PBEsol predicts that BeZnS2 (space group R3m) (+2% biaxial strain in the (0001) plane) has a strain perpendicular to the (0001) plane of -1.040 %.
PET-OMAD-S (machine-learned potential) predicts that Zr2Rh4AlBi (space group R-3m) (remark: without LO-TO splitting) has a highest optical phonon frequency at Γ of 344 1/cm.
Measurements on LaPb3 (Pm-3m) find a volume of 29.52 Å³/atom (diffraction). PBE+D3 gives L12 LaPb3 (space group Pm-3m) a mean atomic volume of 30 Å³ per atom.
MACE-MPA-0 (machine-learned potential) predicts that Cu2LiNaSe2 (space group P4mm, No. 99) (+1.5% uniaxial strain along [001]) has a lowest zone-center optical phonon frequency (negative if imaginary) of 67.21 1/cm.
In the lab, Si (Fd-3m) shows a bulk modulus of 98.8 GPa (300 K). GFN1-xTB (tight binding) predicts that diamond cubic Si (space group Fd-3m, No. 227) has a compression modulus of 84 GPa.
rVV10 gives Sn2Ge2Se2TeS (space group Pm) a unit-cell parameter a of 4.766 Å, a unit-cell parameter b of 4.098 Å, a unit-cell edge length c of 11.36 Å, a D_calc of 5.240 g/cm3, an avg. NN distance rNN of 2.689 Å and a lattice parameter β (conventional cell) of 90.17 °.
PBEsol gives Ta2LuYO8 (space group P2, No. 3) a formation energy of -3.3 eV atom⁻¹.
PBE gives PtK2Br4 (space group P4/mmm, No. 123) (+1.6% biaxial strain in the (001) plane) a strain perpendicular to the (001) plane of -0.844 %.